Calculated properties

GaZn2AgSe4 in I-42m, uniaxially strained by -1.2% along [110]
functional: DFT (PBEsol)
lowest optical phonon at the zone centre (negative if imaginary): 44.44 cm⁻¹

Zn2BaSiGe in Imm2
functional: r2SCAN meta-GGA
density of states within about 0.2 eV of the Fermi level: 0.235 states/eV per atom
Drude plasma energy (mean over directions): 3.749 eV
resistivity times mean free path, ρλ (mean over directions): 26.49 10⁻¹⁶ Ω m²

TeO2 (tellurium dioxide) in P212121
functional: r2SCAN meta-GGA
lowest optical phonon at the zone centre (negative if imaginary): 53.79 cm⁻¹
mean lattice thermal conductivity at 300 K: 2.543 W/(m K)
mean lattice thermal conductivity at 300 K with a single isotope of each element: 2.553 W/(m K)
experiment: TeO2 (paratellurite, P41212): thermal conductivity = 3 W/(m K) (single crystal)

AlGaScN3 in P3m1
functional: PET-MAD-S 1.6 (machine-learned potential)
shear modulus (Hill average): 149.6 GPa
Young's modulus (Hill average): 370.7 GPa
elastic constant C11: 485.7 GPa
elastic constant C12: 140.7 GPa
elastic constant C13: 85.26 GPa
elastic constant C33: 534.6 GPa

CaPdRhGe2 in I-4m2
functional: r2SCAN meta-GGA
resistivity at 300 K: 25.0 μΩ cm

Pd3Zr in I4/mmm
functional: HSE06 hybrid DFT
remark: without LO-TO splitting
highest zone-center phonon: 183 cm-1

PbO2 (lead dioxide) in Pnma
functional: HSE06 hybrid DFT
remark: without LO-TO splitting
highest zone-center phonon: 583 cm-1
experiment: PbO2 (P42/mnm): highest zone-centre phonon = 653 cm⁻¹ (Raman)

ordered Sr0.75Ca0.25ClBr in Cm
functional: DFT (PBEsol)
bulk modulus: 23 GPa